DFT results

| Crystal | Space group | System | Method | Remark | Highest-frequency Γ mode without LO–TO splitting [cm⁻¹] | experiment |
|---|---|---|---|---|---|---|
| Rb2Bi3 | Fmmm | - | PET-OMat-S (machine-learned potential) | without LO-TO splitting | 113 | - |
| InTe | P63/mmc | -2.4% biaxial strain in the (0001) plane | PET-OMAD-S+D3(BJ) (machine-learned potential) | without LO-TO splitting | 216 | - |
| rhombohedral CdCuS₂ | R3m | - | MACE-MPA-0 (machine-learned potential) | without LO-TO splitting | 298 | - |
| orthorhombic InNa₃Se₂ | Pmmm | - | LDA | without LO-TO splitting | 303 | - |
| rutile tin(IV) oxide | P4₂/mnm | +2.4% biaxial strain in the (001) plane | rigid-ion Morse (force field) | without LO-TO splitting | 804 | unstrained SnO2 (rutile (cassiterite), P42/mnm): highest zone-centre phonon 773 cm⁻¹ (Raman) |
| wurtzite cadmium(II) selenide | P6₃mc | -1.6% biaxial strain in the (0001) plane | PW91 | without LO-TO splitting | 185 | - |
| B1 rubidium chloride | - | - | PBEsol | without LO-TO splitting | 114 | RbCl (Fm-3m): highest zone-centre phonon 118 cm⁻¹ (film, far-infrared transmission) |
| cubic GaY₃N₄ | P4̄3m | - | revPBE | without LO-TO splitting | 555 | - |
| rhombohedral Mg₂TiSiO₆ | R3 | +2% uniaxial strain along [0001] | MACE-MPA-0 (machine-learned potential) | without LO-TO splitting | 715 | - |
| AuZn | Pm-3m | on the lattice of MnZn | BLYP | without LO-TO splitting | 185 | - |
| cubic perovskite strontium titanium trioxide | - | - | vdW-DF | without LO-TO splitting | 502 | highest zone-centre phonon 546.1 cm⁻¹ (cubic perovskite, single crystal, 300 K, FTIR reflectivity) |
| SnSb₂Te₄ | - | two-dimensional crystal, -0.8% biaxial strain in its plane | PET-OMat-S (machine-learned potential) | without LO-TO splitting | 165 | - |
| BaSbCl | Cc | +1.5% uniaxial strain along [010] | SevenNet-0+D3(BJ) (machine-learned potential) | doubtful: it relaxed to a cell whose proportions differ from the given one's by over 8%; without LO-TO splitting | 177 | - |
| trigonal Te | P3221 | +1.2% uniaxial strain along [0001] | PBE | without LO-TO splitting | 127 | unstrained Te (crystalline tellurium, P3121): highest zone-centre phonon 142 cm⁻¹ (Raman scattering) |
| trigonal Cd₃ZnSe₂Te₂ | P3m1 | - | Stillinger-Weber (force field) | without LO-TO splitting | 270 | - |
| B1 scandium monophosphide | - | - | PBE | without LO-TO splitting | 301 | - |
| WAl | P-6m2 | - | PET-OMat-S (machine-learned potential) | without LO-TO splitting | 370 | - |
| tetragonal ordered Nb₀.₅Ta₀.₅ | P4/mmm | - | MACE-MPA-0 (machine-learned potential) | without LO-TO splitting | 147 | - |
| hexagonal vanadium(III) nitride | P6₃/mmc | - | r2SCAN | without LO-TO splitting | 715 | - |
| monoclinic CSi₃O₈ | C2/m | - | r2SCAN | without LO-TO splitting | 1009 | - |
| tetragonal lead(II) titanate | - | +3% uniaxial strain along [100], other dimensions held | PBE | without LO-TO splitting | 768 | unstrained PbTiO3 (tetragonal, P4mm): highest zone-centre phonon 794 cm⁻¹ (single crystal, A1(LO3) mode, Raman) |
| tetragonal ZrMoS₈ | P422 | - | SevenNet-l3i5 (machine-learned potential) | without LO-TO splitting | 323 | - |
| cubic ordered Sn₀.₂₅Si₀.₇₅C | P4̄3m | - | LDA | without LO-TO splitting | 801 | - |
| rhombohedral ordered Si₀.₅Ge₀.₅ | R3̄m | - | PBE | without LO-TO splitting | 469 | Si0.5Ge0.5 (diamond-type random alloy, Fd-3m): highest zone-centre phonon 490 cm⁻¹ (film, 300 K, Raman scattering) |